First-principles data

| crystal | symmetry | case | theory | calculated band-gap energy [eV] | measured |
|---|---|---|---|---|---|
| tetragonal PbTiO3 | - | +0.75% equibiaxial strain in (100) | PBE0 | 3.61 | - |
| YGa6 | Pm-3m | - | r2SCAN meta-GGA | 0.00 | - |
| Ca3S2Se | P-6m2 | - | DFT-LDA | 1.69 | - |
| CdMnTe2 | P3m1 | at p = 1.5 GPa | PBEsol0 | 2.34 | CdMnTe2 (alloy, F-43m) at ambient pressure: band gap = 2.1 eV (293 K, optical absorption edge) |
| MoSTe | - | sheet | HSE06@PBE | 1.55 | - |
| Ba2CaWO6 | Fm-3m | -1.6% equibiaxial strain in (001) | HSE06@PBE | 4.58 | unstrained Ba2CaWO6 (I4/m): band gap = 3.6 eV (powder, diffuse reflectance) |
| hcp Cu | - | +2% biaxial strain in (0001), no Poisson relaxation | DFT (PBEsol) | 0.00 | unstrained Cu (Fm-3m): band gap = 0 eV (a metal, no gap) |
| SnPbSSe | - | sheet, -0.75% biaxial strain in its plane | PW91 | 1.22 | - |
| Zr2SSe3 | - | nanosheet | HSE03 | 1.47 | - |
| ReSSe | P-1 | +2% biaxial strain in the (001) plane | DFT-LDA | 0.84 | unstrained ReSSe (alloy, P-1): optical gap = 1.39 eV (exciton peak in optical absorption) |
| CaSrO4 | I422 | fixed BaSrO4 cell | GW (G0W0@PBE) | 4.62 | - |
| Ti3Cu2Al2 | I4mm | -4.5% biaxial strain in (001), no Poisson relaxation | DFT (PBEsol) | 0.00 | - |
| LuYAl2O6 | Imm2 | - | HSE06 hybrid DFT | 6.22 | - |
| FeSeS | Pmn21 | - | HSE06 hybrid DFT | 1.73 | - |
| Sc2Zr2Al3 | P6/mmm | - | DFT (PBEsol) | 0.00 | - |
| NbMoSe3S | P3m1 | +1.5% equibiaxial strain in (0001) | rev-vdW-DF2 | 0.00 | - |
| H4ScNF4 | I4/mcm | at p = 6 GPa | GLLB-SC | 10.58 | - |
| Ga4TeSeS2 | - | sheet | DFT-LDA | 1.30 | - |
| hexagonal diamond Si | - | - | DFT (PBEsol) | 0.35 | band gap = 1.2 eV (4-layer polytype, optical transmission) |
| YNbO4 | P21 | uniaxial strain ∥ [001]: +0.75% | r2SCAN meta-GGA | 3.10 | unstrained YNbO4 (monoclinic fergusonite, C2/c): band gap = 4.55 eV (powder, UV-vis diffuse reflectance) |
| ilmenite-type LiNbO3 | R-3 | - | DFT (PBEsol) | 3.96 | LiNbO3 (phase not stated): band gap = 4.19 eV (6 K, indirect, optical absorption) |
| K2Ge2Si2O7 | P-3m1 | - | r2SCAN meta-GGA | 3.95 | - |
| Janus SnSSe | P3m1 | - | TPSS | 0.68 | SnSSe (alloy, P-3m1): band gap = 1.59 eV (nanostructure, diffuse reflectance) |
| Ti4AlGeC2 | P-6m2 | - | r2SCAN+rVV10 | 0.00 | - |